First-principles data

Task: estimate the r2SCAN+rVV10 result for alpha-CrO$_{4}$Sr$_{2}$ in I4/mmm, no. 139 (at p = 6 GPa).
Answer: net magnetic moment 0.29 μB per atom

Task: estimate the DFT-PBE result for CNTaZr in P3m1, no. 156 (-1.5% (0001) biaxial strain).
Answer: strain normal to the (0001) plane 0.807 %

Q: What does EAM (force field) give for AlCu in R-3m, no. 166 (uniaxially strained by +2.4% along [0001], zero transverse strain) (remark: without LO-TO splitting)?
A: The highest zone-center phonon frequency is 297 cm⁻¹.

Task: estimate the rev-vdW-DF2 result for Pb2Sc2Se5 in P3m1 (P3m1 order with 29% unlike pairs).
Answer: density 6.332 g/cm³, mean distance to the nearest neighbour 2.764 Å, lattice constant a 3.954 Å and lattice constant c 34.83 Å

Task: estimate the PBE+D3(BJ) result for a two-dimensional crystal of ordered VS0.25Se0.25Te1.5.
Answer: net magnetic moment 0.17 μB per atom

Task: estimate the DFT-PBE result for MoWCo6 in P-6m2.
Answer: volume 11.6 Å³ per atom

Task: estimate the DFT (LDA) result for C$_{4}$Ge$_{3}$Si$_{5}$ in Pm, no. 6.
Answer: density of states within about 0.4 eV of the Fermi level 0.171 states/eV per atom

Task: estimate the PBE+D3(BJ) result for GaIn$_{3}$Se$_{4}$ in P3m1, no. 156 (-2% (0001) biaxial strain).
Answer: strain normal to the (0001) plane 1.181 %

Q: What does PBE+D3(BJ) give for MgH4ZnO4 in P2/m (remark: without LO-TO splitting)?
A: The highest zone-center phonon frequency is 3720 cm⁻¹.

Q: What does DFT (LDA) give for CuH$_{4}$Sb in Cmmm, no. 65?
A: The formation energy is 0.35 eV per atom.

Q: What does DFT-PBEsol give for C$_{4}$PbSi$_{3}$ in Pmm2, no. 25 (keeping the SnSi$_{3}$C$_{4}$ lattice)?
A: The calculated smallest direct gap is 1.178 eV.

Q: What does DFT (LDA) give for As$_{2}$Ga$_{5}$PSb$_{2}$ in R3m, no. 160?
A: The calculated band gap is 0.00 eV.

Q: What does DFT-PBEsol give for CdSSeZn in Pmm2, no. 25 (+0.75% (100) biaxial strain)?
A: The lowest optical phonon at the zone centre (negative if imaginary) is 59.81 cm⁻¹.

Q: What does DFT-PBE give for KYGa2Sb2 in Pmm2?
A: The volume is 29.6 Å³ per atom.

Q: What does DFT-PBEsol give for Co$_{3}$RuSi$_{8}$ in Cmmm, no. 65?
A: The density of states within about 0.4 eV of the Fermi level is 0.400 states/eV per atom.

Q: What does PET-OMat-S (machine-learned potential) give for Al$_{2}$Ta in Cmmm, no. 65?
A: The shear modulus (Hill average) is 72.36 GPa and the Young's modulus (Hill average) is 183.6 GPa.

Q: What does DFT-PBEsol give for CGeO$_{8}$Si$_{2}$ in C2, no. 5?
A: The mean electron effective mass is 0.70 electron masses.

Q: What does DFT-PBEsol give for Ag$_{2}$CuO$_{3}$ in C2/c, no. 15 (+3% strain applied along the [100] axis)?
A: The density of states within about 0.4 eV of the Fermi level is 0.500 states/eV per atom, the energy relative to the unstrained cell is 1.943 meV/atom and the uniaxial stress, positive in tension is 1.659 GPa.

Task: estimate the DFT-PBEsol result for Cd2SeTe in P4/mmm.
Answer: formation energy -0.33 eV per atom

Q: What does DFT-PBE give for CdMg$_{3}$O$_{4}$ in Pm, no. 6?
A: The formation energy is -2.19 eV per atom.

Task: estimate the DFT (LDA) result for cadmium oxide (CdO) in P4/nmm, no. 129 (keeping the SnO lattice).
Answer: lowest optical phonon at the zone centre (negative if imaginary) -220.6 cm⁻¹

Q: What does DFT-PBE give for Bi$_{6}$Ca$_{5}$Mn$_{2}$ in Pbam, no. 55?
A: The largest spin moment on one atom is 3.850 μB.

Task: estimate the DFT-PBEsol result for MgO$_{2}$Zn in R-3m, no. 166 (+2.4% (0001) biaxial strain, out-of-plane dimension fixed).
Answer: lowest optical phonon at the zone centre (negative if imaginary) 142.9 cm⁻¹

Q: What does revPBE give for CuInNi in P3m1, no. 156?
A: The calculated band gap is 0.00 eV.

Task: estimate the PBE+U result for zinc metastannate (ZnSnO$_{3}$) in C2/m, no. 12.
Answer: calculated smallest direct gap 0.852 eV
In experiments on ZnSnO3 (R-3), the band gap is 3.7 eV (powder, optical absorption).

Q: What does revPBE give for lanthanum trihydride (LaH$_{3}$) in Fm-3m, no. 225 (+0.5% strain applied along the [110] axis) (remark: without LO-TO splitting)?
A: The highest zone-center phonon frequency is 937 cm⁻¹.

Q: What does DFT-r2SCAN give for HZO (HfZrO$_{4}$) in Pc, no. 7 (-1.6% (001) biaxial strain)?
A: The longest distance from Zr to its first shell of neighbours is 2.235 Å and the strain normal to the (001) plane is 1.087 %.

Q: What does DFT-r2SCAN give for As$_{2}$NiV in Pmn2$_{1}$, no. 31?
A: The net magnetic moment is 0.26 μB per atom.

Task: estimate the rev-vdW-DF2 result for AlBP$_{2}$ in Pmma, no. 51.
Answer: density of states within about 0.2 eV of the Fermi level 0.034 states/eV per atom

Task: estimate the DFT-PBE result for FePt$_{3}$ in Pm-3m, no. 221 (keeping the Ni$_{3}$Fe lattice) (remark: without LO-TO splitting).
Answer: highest zone-center phonon frequency 361 cm⁻¹

Task: estimate the SevenNet-l3i5 (machine-learned potential) result for ScTaO4 in Pc (remark: without LO-TO splitting).
Answer: highest zone-center phonon frequency 776 cm⁻¹

Task: estimate the AM05 result for a nanosheet of niobium disulfide (NbS$_{2}$) (keeping the NbSe$_{2}$ lattice) (remark: without LO-TO splitting).
Answer: highest zone-center phonon frequency 370 cm⁻¹